{"compound": "SnZrHf2Se8", "system": "isolated sheet, under an in-plane biaxial strain of +1%", "method": "DFT (PBEsol)", "work function [eV]": 5.8}
{"compound": "TiHfSr2O6", "space_group": "Amm2", "method": "LDA+U", "remark": "doubtful", "electron effective mass m* [mₑ]": 1.79}
{"compound": "ordered Hf0.25Ti0.75Si", "space_group": "Pmmm", "method": "DFT (r2SCAN)", "electronic DOS in a window of about ±0.2 eV centered on the Fermi energy [states/eV per atom]": 0.494}
{"compound": "TiIn2CrO6", "space_group": "P-6m2", "method": "PET-OMat-S (machine-learned potential)", "remark": "without LO-TO splitting", "highest Γ-point phonon frequency [1/cm]": 613}
{"compound": "MnRb4O4", "space_group": "P-1", "method": "PBE+U", "net spin moment [μB per atom]": 0.3}
{"compound": "VCa3CAs2", "space_group": "P-6m2", "method": "DFT (PBEsol)", "volume per atom [Å³ per atom]": 22}
{"compound": "ScZnAlC2", "space_group": "P-4m2", "system": "at 8 GPa", "method": "DFT (PBE)", "theoretical E_g (direct) [eV]": 0.518}
{"compound": "B3PAsSb", "space_group": "P3m1", "method": "PET-OMat-S (machine-learned potential)", "volume per atom [Å³ per atom]": 15}
{"compound": "ordered ZnS0.8Te0.2", "space_group": "R3m", "method": "PET-OMAD-S+D3(BJ) (machine-learned potential)", "formation energy per atom [eV/atom]": -0.7}
{"compound": "NaI", "space_group": "Fm-3m", "system": "under an applied pressure of 1 GPa", "method": "DFT (PBE)", "volume per atom [Å³ per atom]": 33, "experimental value": "NaI (Fm-3m) at ambient pressure: volume = 33.90 Å³/atom (diffraction)"}
{"compound": "face-centered cubic Au", "method": "DFT (r2SCAN)", "electronic DOS in a window of about ±0.2 eV centered on the Fermi energy [states/eV per atom]": 0.271, "mean carrier speed at the Fermi energy [10⁵ m/s]": 14.22, "isotropic shear modulus μ (Hill approximation) [GPa]": 18.80, "isotropic Young's modulus in the Voigt–Reuss–Hill (VRH) scheme [GPa]": 54.21, "elastic stiffness coefficient c11 [GPa]": 170.7, "elastic stiffness coefficient c12 [GPa]": 148.3, "experimental value": "shear modulus = 28 GPa (fcc, polycrystal), Young's modulus = 78 GPa (293 K), C11 = 192.3 GPa (single crystal, 300 K, adiabatic), C12 = 157 GPa (single crystal, 298 K, adiabatic)"}
{"compound": "SnO", "system": "isolated sheet, -1.5% uniaxial strain along the shortest lattice vector", "method": "DFT-LDA", "IP [eV]": 5.7}